| Formula | Space group | System | Method | Remark | Result | expt. |
|---|---|---|---|---|---|---|
| TiGa2(001) surface | #141 | 18.1 Å film | HSEsol | - | WF 4.12 eV | - |
| In7As2Sb5 | #12 | - | DFT-HSE06 | - | N(E) within ~0.4 eV of E_F 0.474 states/eV per atom | - |
| rhombohedral aluminum carbide | - | - | PBEsol+SOC | - | computed largest spacing between adjacent energy levels near the Fermi level 1.241 eV; computed electronic gap between occupied and empty levels 1.241 eV | band gap = 2.3 eV (single crystal, optical absorption) |
| Ti2PdZn(100) surface | #139 | 3.8 Å film | DFT-PBEsol | - | WF 3.92 eV | - |
| Ni5InTe | #123 | I dopant on a Te site, 1 in 4 | DFT-r2SCAN | - | energy of substitution 1.52 eV | - |
| RbH2OF(010) surface | #62 | 4.1 Å film | HISS | doubtful: the cells may differ in a second way, such as a distortion that only some of them made, so their differences needn't come from the stated change | computed direct gap E_g,dir 7.514 eV | - |
| NdRu2CP | #63 | - | DFT-PBEsol | - | ΔH_f -0.68 eV per atom | - |
| Föppl-structure lithium peroxide | - | Zr dopant on a Li site (site 2 of 2), 1 in 16 | WC | - | net μ_spin per cell 3 μB; highest spin moment of any atom 0.408 μB | - |
| YAlN2 | #115 | - | DD-RSH-CAM | - | computed largest spacing between adjacent energy levels near the Fermi level 2.348 eV; computed electronic gap between occupied and empty levels 2.348 eV | - |
| sodium thioarsenate | #31 | - | revTPSS | - | onset of the high-absorption region (α ≥ 10/μm) 3.205 eV; power reflection coefficient at 589 nm 12.85 %; index of refraction at 589 nm 2.118; extinction coefficient κ (λ = 589 nm) 0.000; index of refraction at 193 nm 2.584; extinction coefficient κ (λ = 193 nm) 1.326 | - |
| ScInMnMoO6 | #146 | - | rSCAN | doubtful: it includes the strain energy of another functional's geometry | ΔH_f -2.39 eV per atom | - |
| zeta′-Au5Sn | - | Ir dopant on an Au site (next to 10 Au and 2 Sn), 1 in 20 | DFT-r2SCAN | doubtful | energy of substitution 1.04 eV | - |
| Rb4Ag2PAs | Amm2 | - | MACE-MPA-0 (machine-learned potential) | - | Θ_D (elastic) 151.9 K | - |
| La2Ni3IrGe4 | #115 | Co dopant on a Ni site (5-fold site), 1 in 12 | DFT-PBEsol | - | N(E) within ~0.4 eV of E_F 0.589 states/eV per atom; spin polarization near the Fermi level 0.32 % | - |
| Ti2W5C3N4 | P3m1 | - | SevenNet-0 (machine-learned potential) | - | bulk elastic modulus 379 GPa | - |
| BaCaZn2Sn2 | P-3m1 | neutral Ba vacancy, 24-atom cell | HSE12s | doubtful | N(E) within ~0.4 eV of E_F 0.352 states/eV per atom | - |
| rock salt chromium nitride | #225 | - | DFT-PBEsol | not the ground state | N(E) within ~0.4 eV of E_F 1.028 states/eV per atom; spin polarization near the Fermi level 46.83 %; highest spin moment of any atom 1.834 μB | ordered moment = 2.4 μB (for Cr, in the orthorhombic phase below the Néel point, by neutron diffraction) |
| rubidium tetrabromoaurate | #14 | - | GLLB-SC | - | computed direct gap E_g,dir 2.772 eV | - |
| Ga3P2As | C222 | neutral Ga-on-P antisite (site 3 of 3), 24-atom cell, from the pure elements | PET-OMat-S+D3(BJ) (machine-learned potential) | - | formation energy 2.25 eV | - |
| RbKMgSnTe4 | #23 | - | DD-PBE0 | - | computed band gap E_g 1.87 eV | - |
| B1 scandium nitride | - | Nb dopant on a Sc site, 1 in 16 | DFT-r2SCAN | - | a-axis lattice constant 4.484 Å; mean dopant–neighbour distance over the 6 closest atoms 2.176 Å; ΔV_atom/V_atom -0.944 % | - |
| TaNb4Ru5 | #83 | - | DFT-PBEsol | - | C33 391.5 GPa; C44 73.07 GPa; Hill-averaged Poisson ratio 0.383; isotropic aggregate V_P 5.486 km s⁻¹; shear sound speed (polycrystalline) 2.392 km s⁻¹; Θ_D (elastic) 322.3 K | - |
| Ni2CuAl3(110) surface | #123 | 4.1 Å film | HSE03 | doubtful: it includes the strain energy of another functional's geometry | surface energy 1.51 J/m2 | - |
| LaYRu4 | F-43m | Co substituting for Ru, 1 in 16 | DFT-r2SCAN | doubtful | net μ_spin per cell 1.228 μB | - |
| NbW2S3Te3 | #8 | - | r²SCAN+D3(BJ)-ATM | - | N(E) within ~0.4 eV of E_F 0.323 states/eV per atom | - |
| ZrNbSe4 | - | Bi dopant on a Zr site in a sheet, 1 in 6 | DFT-r2SCAN | - | WF 5.35 eV | - |
| V4Ni2P3(010) surface | #38 | 10.5 Å film | HISS | doubtful: it includes the strain energy of another functional's geometry | surface energy 2.15 J/m2 | - |
| pentavanadium trisilicide(101) surface | #140 | 10.4 Å film | DFT-HSE06 | doubtful: it includes the strain energy of another functional's geometry | surface energy 2.48 J/m2 | - |
| Sc4CoPd2Zn | #166 | neutral Pd vacancy, 32-atom cell | DFT-HSE06 | - | N(E) within ~0.4 eV of E_F 0.455 states/eV per atom | - |
| LaCe3Co2Ni2N2 | Fmmm | - | DFT-PBEsol | - | ΔH_f -0.56 eV per atom | - |
| Zr2InAl(100) surface | #119 | 6.2 Å film | r²SCAN+D3(BJ)-ATM | - | N(E) within ~0.2 eV of E_F 0.915 states/eV per atom | - |
| dihafnium silicide(10-10) surface | #189 | 18.8 Å film | DFT-r2SCAN | - | surface energy 2.27 J/m2 | - |